Formula	Space group	System	observed	Functional	Remark	Result
CsLaTa<sub>2</sub>O<sub>6</sub>	Fm-3m, #225	-	-	DFT (PBEsol)	-	Poisson's ratio (Hill average) 0.308; longitudinal speed of sound in a polycrystal 5.988 km/s; transverse speed of sound in a polycrystal 3.155 km/s; elastic Debye temperature 442.2 K
Sn<sub>2</sub>Ge<sub>2</sub>Pb<sub>3</sub>	R3m, #160	-	-	PET-OMAD-S (machine-learned potential)	-	shear modulus (Hill average) 13.41 GPa; Young's modulus (Hill average) 35.95 GPa; elastic constant C11 56.65 GPa; elastic constant C12 28.33 GPa; elastic constant C13 26.09 GPa; elastic constant C33 65.19 GPa
Pb<sub>3</sub>Zn<sub>3</sub>SeTe<sub>5</sub>	Cm, #8	-	-	DFT (PBEsol)	-	calculated band gap 0.24 eV
4H-Ag	P63/mmc	-2% uniaxial strain along [0001]	unstrained Ag (P63/mmc): volume = 18.04 Å³/atom (diffraction)	MACE-MPA-0 (machine-learned potential)	-	volume 17.9 Å³ per atom
VBSe	R-3m, #166	fixed NbBSe cell	-	HSEsol	-	calculated band gap 0.00 eV
Mo<sub>3</sub>Cr<sub>2</sub>	P4/mmm, #123	-	-	LAK	-	calculated band gap 0.00 eV
PbSn2ZnTe4	P4mm	at 6 GPa	-	r2SCAN meta-GGA	-	lattice constant a 4.294 Å; lattice constant c 12.08 Å; density 7.609 g/cm³; mean distance to the nearest neighbour 2.930 Å; shortest distance from Sn to its first shell of neighbours 2.897 Å; longest distance from Sn to its first shell of neighbours 3.226 Å
MgHg<sub>2</sub>ZnTe<sub>4</sub>	P-4m2, #115	uniaxial strain ε = -0.5% along [001]	-	HSE06 hybrid DFT	-	calculated band gap 1.14 eV
LiH	Fm-3m, #225	-	bulk modulus = 33.6 GPa (polycrystal, 298 K, isothermal, 7Li isotope, Murnaghan fit, static compression)	AM05	-	bulk modulus 37 GPa
GaAl<sub>2</sub>BN<sub>4</sub>	Imm2, #44	-	-	MS2	-	calculated band gap 2.59 eV
LaRuMnSi<sub>2</sub>	I-4m2, #119	-	-	r2SCAN meta-GGA	-	volume 17.7 Å³ per atom
NaNCO	R3m, #160	at 12 GPa	-	GW (G0W0 from PBE)	-	calculated band gap 7.86 eV
HfTi<sub>3</sub>SiC<sub>2</sub>	Cmcm, #63	-	-	DFT-LDA	doubtful: it includes the strain energy of another functional's geometry	formation energy -0.84 eV per atom
BaTi<sub>2</sub>O<sub>5</sub>	Pnma, #62	under uniaxial strain of +1.6% in the [010] direction, other dimensions fixed	-	HSE06 hybrid DFT	-	calculated smallest direct gap 4.639 eV
MnBiAsO<sub>5</sub>	P-1, #2	-	-	r2SCAN meta-GGA	-	calculated band gap 2.08 eV
Mn<sub>2</sub>GeSe<sub>4</sub>	I-42m, #121	-	-	DFT-LDA	-	electron effective mass 0.87 electron masses